First-principles data

TaFeBa2O6 (Fm-3m), in the Ba2AlTaO6 lattice; HSE06 (remark: without LO-TO splitting); highest Γ-point phonon frequency 868 cm⁻¹
V7Ge (Pm-3); HSE06; average volume per atom 13.1 Å3/atom
ZnInAlS4 (I-4), -1.5% biaxial strain in the (100) plane; HSE06; average volume per atom 22.6 Å3/atom
akimotoite (MgSiO3) (R-3), ε = +1.5% along [1-100], all other strain components zero; r2SCAN; mean distance to the closest neighbouring atom 1.816 Å; minimum first-shell coordination distance d_min of Mg 1.995 Å; longest Mg bond length in the first coordination shell 2.196 Å
ilmenite-type SnMnO3; r2SCAN+rVV10 (remark: not the ground state); average volume per atom 11.9 Å3/atom; vs lab value: volume = 12.02 Å³/atom (diffraction)
GaAl2Ag3Se6 (P31m); rev-vdW-DF2; average volume per atom 21.7 Å3/atom
WTiSi (Pmmn), on the lattice of WMoSi; r2SCAN; intrinsic resistivity at 300 K 60.1 μΩ·cm
VAg3Se4 (P-43m); PET-OMat-S (machine-learned potential); Hill shear modulus 8.05 GPa; E_VRH 21.18 GPa; c11 34.05 GPa; c12 11.75 GPa; c44 6.46 GPa; Voigt-Reuss-Hill Poisson ratio ν_VRH 0.316
ScPtPd2 (P4/mmm); PBEsol; Debye temperature derived from elastic moduli 349.8 K
LaIr2P2 (I4/mmm), at 6 GPa; CHGNet 0.3.0 (machine-learned potential) (remark: doubtful: it relaxed to a cell whose proportions differ from the given one's by over 8%); average volume per atom 16.6 Å3/atom
Ti3W4 (R3m); EAM (force field); c44 80.81 GPa; Voigt-Reuss-Hill Poisson ratio ν_VRH 0.299; longitudinal sound speed in the polycrystalline material 5.112 km s⁻¹; speed of sound (shear waves, polycrystal) 2.739 km s⁻¹; Debye temperature derived from elastic moduli 356.4 K
CuAu3 (Pm-3m), -1.5% uniaxial deformation along [111]; EAM (force field); average volume per atom 15.3 Å3/atom; vs lab value: unstrained CuAu3 (Pm-3m): volume = 15.58 Å³/atom (diffraction)